Calculated properties

formula; space group; system; functional; remark; result; lab value
trigonal CN₄Ti₂W₃; P3m1; -; PBEsol; -; "lattice parameter along the a axis 2.869 Å; cell parameter along the c axis 13.89 Å; mass per unit volume 12.00 g/cm3; average distance from each atom to its closest neighbor 2.138 Å; shortest Ti–X distance (X in the first shell) 2.117 Å; d_max from Ti to its first coordination shell 2.205 Å"; -
monoclinic F₅LiV; C2/c; spins ferromagnetic; PBE; -; mean atomic volume 12.9 Å³ per atom; -
trigonal ordered Sn₀.₁₂₅Ge₀.₂₅Si₀.₆₂₅; P3m1; -; revTPSS; -; calculated energy gap 0.00 eV; -
cubic Ir₃Ta; Pm-3m; on the lattice of ZrIr3; revPBE; -; "D(E) averaged from about 0.2 eV below to about 0.2 eV above E_F 0.392 states/eV per atom; mean Fermi speed 5.676 10⁵ m/s; G_H 179.0 GPa; E_Hill 435.4 GPa; elastic stiffness constant C11 441.4 GPa; elastic stiffness constant C12 163.0 GPa"; -
hexagonal AgAsCa; P-62m; +1.6% biaxial strain in the (0001) plane; PBE; -; lowest zone-center optical phonon frequency (negative if imaginary) 64.90 cm^-1; -
tetragonal ordered Hf₀.₂₅Zr₀.₅Ti₀.₂₅O₂; I-4; -; PBEsol; -; mean atomic volume 10.9 Å³ per atom; -
graphite (C); P6₃/mmc; -; rev-vdW-DF2; without LO-TO splitting; highest-frequency Γ mode without LO–TO splitting 1566 cm^-1; highest zone-centre phonon = 1588 cm⁻¹ (hexagonal graphite, infrared spectroscopy)
tetragonal KLaO₆Zr₂; I-42m; -3.6% biaxial strain in the (001) plane, other dimensions held; HSE06@PBE; doubtful: the pseudopotential, basis or grid may have caused an error; calculated energy gap 6.00 eV; -